Calculated properties

At the HSE06 level, MgZnO2 in C222 (on the lattice of CdZnO2) shows a calculated direct band gap of 3.072 eV. When MgZnO2 (alloy, P63mc) is measured, the band gap is 4.5 eV (film).

At the PBEsol+SOC level, ordered Mg0.5Zn0.5Te in #156 shows a calculated direct band gap of 0.947 eV.

According to HSE12s, BaAg2SiSe2Te2 in #5 (remark: doubtful) has a calculated direct band gap of 1.437 eV, a direction-averaged hole mass m_h (harmonic mean) of 0.402 m_e, a Hill shear modulus of 12.75 GPa, an E_Hill of 34.12 GPa, a Voigt-Reuss-Hill Poisson ratio ν_VRH of 0.338 and a longitudinal acoustic velocity (polycrystalline average) of 3.052 km s⁻¹.

According to WC, NaAgS in #67 has a calculated direct band gap of 2.386 eV.

At the MVS level, KLi2As in #160 (on the lattice of KLi2P) shows a calculated direct band gap of 0.988 eV.

At the HSE06 level, PdV2O6 in #12 shows a calculated direct band gap of 2.765 eV.

At the PBEsol level, BSi2P in I-42d shows a calculated direct band gap of 0.226 eV.

At the r2SCAN level, RbCaAt3 in #194 shows a calculated direct band gap of 3.033 eV.

At the r2SCAN+SOC level, Sc3InAlN5 in #44 shows a calculated direct band gap of 1.574 eV.

At the HISS level, Mg6HfO8 in Fm-3m shows a calculated direct band gap of 7.520 eV, a direction-averaged hole mass m_h (harmonic mean) of 1.808 m_e, a Hill shear modulus of 102.3 GPa, an E_Hill of 247.8 GPa, a C11 of 239.0 GPa and a C12 of 95.03 GPa.

According to HSE06, defect chalcopyrite MgGa2Se4 (on the lattice of MgAl2Se4) has a calculated direct band gap of 2.923 eV. Experiment gives unstrained MgGa2Se4 (defect chalcopyrite-like, tetragonal, I-4) a band gap of 2.96 eV (powder, 300 K, UV-Vis-NIR diffuse reflectance).

According to DD-r2SCANH+SOC, ordered HfSe1.75S0.25 in #8 has a calculated direct band gap of 1.147 eV.